{"compound": "In₂Cu₂PdPtZr₂", "space_group": "P-4m2", "system": "nickel incorporated on the copper sublattice (site 1 of 2), 1 in 8", "method": "DFT-LDA", "density of states within about 0.4 eV of the Fermi level [states/eV per atom]": 0.458}
{"compound": "SnNi₂Ti(110) surface", "space_group": "Fm-3m", "system": "6.4 Å film", "method": "N12", "work function [eV]": 4.0}
{"compound": "RbTlAu2I4", "space_group": "I222", "system": "(001) surface, 13.0 Å film", "method": "HSE06 hybrid DFT", "calculated smallest direct gap [eV]": 3.883}
{"compound": "BiSnAu₃In₄", "space_group": "P3m1", "system": "cadmium incorporated on the indium sublattice (site 2 of 4), 1 in 16", "method": "r²SCAN+SOC", "remark": "doubtful: it includes the strain energy of another functional's geometry", "substitution energy [eV]": 0.1}
{"compound": "Cu4SiGe", "space_group": "Imma", "method": "SCAN+rVV10", "remark": "doubtful: it includes the strain energy of another functional's geometry", "energy of mixing from Cu2Ge and Cu2Si in the P4/nmm structure [meV/atom]": 5.763}
{"compound": "CdSe", "space_group": "Fm-3m", "system": "tellurium incorporated on the selenium sublattice, 1 in 27", "method": "PET-OMat-S (machine-learned potential)", "substitution energy [eV]": 0.5}
{"compound": "InGa4BAs6", "space_group": "P-4m2", "system": "Al substituting for In, 1 in 4", "method": "HSE06 hybrid DFT", "substitution energy [eV]": -0.8}
{"compound": "AgScSrSSe₂(110) surface", "space_group": "Cmcm", "system": "7.7 Å film", "method": "MS1", "ionization energy [eV]": 4.9}
{"compound": "LiK₂BP₂", "space_group": "C2/m", "method": "DFT (PBEsol)", "mean distance from Li to its 4 nearest neighbours [Å]": 2.651}
{"compound": "antifluorite Li₂O", "system": "germanium incorporated on the oxygen sublattice, 1 in 16", "method": "r2SCAN meta-GGA", "calculated widest gap near the Fermi level [eV]": 2.047, "calculated gap between filled and empty levels [eV]": 0.000, "experiment": "undoped Li2O (Fm-3m): optical gap = 6.6 eV (optical absorption)"}
{"compound": "Fe₂GeO₅", "space_group": "Cmcm", "method": "HSE12s", "largest spin moment on one atom [μB]": 4.223}
{"compound": "Al₃Au₂RhZrHf₂", "space_group": "Amm2", "system": "titanium incorporated on the zirconium sublattice, 1 in 4", "method": "rMS-RPBEl", "density of states within about 0.4 eV of the Fermi level [states/eV per atom]": 0.527}
{"compound": "Ni₄Si(110) surface", "space_group": "I4/m", "system": "15.3 Å film", "method": "HSE06 hybrid DFT", "remark": "doubtful: it includes the strain energy of another functional's geometry", "surface energy [J/m2]": 2.4}
{"compound": "ZrFe4Al8", "space_group": "C2/m", "system": "neutral Al vacancy (12-fold site), 26-atom cell", "method": "r2SCAN meta-GGA", "mean outward shift of the defect site's first shell of neighbours [Å]": -0.051, "largest shift of a host atom [Å]": 0.225}
{"compound": "W₂BaO₆", "space_group": "C2/m", "method": "r2SCAN meta-GGA", "energy of formation [eV/atom]": -2.6}
{"compound": "Fe₃Ti₂Sc", "space_group": "P4/mmm", "method": "PBEsol+DMFT", "largest lasting moment of a d shell in the paramagnet [μB]": 0.191, "largest instantaneous moment of a d shell [μB]": 1.681, "mass enhancement of the quasiparticles": 1.349}
{"compound": "Pt3Cu2", "space_group": "P-3m1", "system": "(10-10) surface, 7.0 Å film", "method": "r2SCAN meta-GGA", "mean distance to the nearest neighbour [Å]": 2.553, "distance between the film's outermost nuclei [Å]": 6.157, "shortest distance between two atoms [Å]": 2.487}
{"compound": "MnK₂Cl₄Br₂", "space_group": "I4/mmm", "method": "HSE06 hybrid DFT", "largest spin moment on one atom [μB]": 3.321}
{"compound": "Rh3Cu5", "space_group": "Cmmm", "method": "DFT (PBEsol)", "density [g/cm³]": 10.54, "mean distance to the nearest neighbour [Å]": 2.566, "lattice constant a [Å]": 7.263, "lattice constant b [Å]": 7.392, "lattice constant c [Å]": 3.678, "mean distance from Cu to its 12 nearest neighbours [Å]": 2.592}
{"compound": "Li3HTeO4", "space_group": "P21/m", "method": "DD-r²SCANH", "calculated widest gap near the Fermi level [eV]": 6.697, "calculated gap between filled and empty levels [eV]": 6.697}
{"compound": "TaMo3", "space_group": "P-1", "method": "HSE06 hybrid DFT", "density of states within about 0.4 eV of the Fermi level [states/eV per atom]": 0.384}
{"compound": "V2Mo", "system": "(110) film, about 11 Å thick", "method": "HSE12s", "work function [eV]": 4.9}
{"compound": "In₂CdGeAs₄", "space_group": "I-42m", "system": "antimony incorporated on the germanium sublattice, 1 in 4", "method": "HSE06 hybrid DFT", "calculated gap between filled and empty levels [eV]": 0.000}
{"compound": "LaInZnTeSe2", "space_group": "Pm", "method": "HSE06 hybrid DFT", "mean electron mass [m_e]": 0.29}